| Formula | Space group | Case | experiment | Functional | Result |
|---|---|---|---|---|---|
| orthorhombic V2NbTa2C5 | Imm2 | - | - | PET-OMAD-S (machine-learned potential) | ΔHf -0.6 eV/atom |
| trigonal ordered Cd0.25Zn0.75S | P3m1 | -1% biaxial strain parallel to (0001) | - | TPSS | electron effective mass m* 0.18 m_0 |
| alpha-stannous sulfide | - | - | shear modulus = 23.1 GPa (at room temperature, from the speeds of sound, on a sintered polycrystal), Young's modulus = 39.6 GPa (ultrasonic pulse echo) | vdW-DF2 | VRH shear modulus G 10.25 GPa; Hill Young's modulus EH 26.42 GPa |
| Ni3SnO6 | R3 | - | - | r²SCAN | net magnetic moment μ 0.4 μB/atom |